Within SevenNet-l3i5+D3(BJ) (machine-learned potential), ZnV$_2$O$_6$ [No. 38] (remark: without LO-TO splitting) is found to have a top zone-centre optical mode of 1019 cm-1. In experiments on ZnV2O6 (C2/m), the highest zone-centre phonon is 914 cm⁻¹ (powder, Raman).
Rb$_2$PdF$_2$Cl$_2$ [No. 25] was studied in r²SCAN (remark: without LO-TO splitting), where its top zone-centre optical mode equals 452 cm-1.
MgSc$_2$HfO$_6$ [No. 148] was studied in PET-OMAD-S (machine-learned potential) (remark: without LO-TO splitting), where its top zone-centre optical mode equals 649 cm-1.
Within GGA-PBEsol, Lu$_3$Ni$_2$Au [No. 123] (remark: without LO-TO splitting) is found to have a top zone-centre optical mode of 144 cm-1.
Y$_4$GaSi$_3$ [No. 8] was studied in MACE-MPA-0 (machine-learned potential) (remark: without LO-TO splitting), where its top zone-centre optical mode equals 274 cm-1.
Within GGA-PBEsol, Sn2Se [P63/mmc] (remark: without LO-TO splitting) is found to have a top zone-centre optical mode of 145 cm-1.
Cd$_2$HgS$_2$Te [No. 44] (+3% biaxial strain in the (010) plane, other dimensions held) was studied in r²SCAN (remark: without LO-TO splitting), where its top zone-centre optical mode equals 248 cm-1.
SeO$_2$ [No. 26] was studied in PET-OMAD-S+D3(BJ) (machine-learned potential) (remark: without LO-TO splitting), where its top zone-centre optical mode equals 889 cm-1.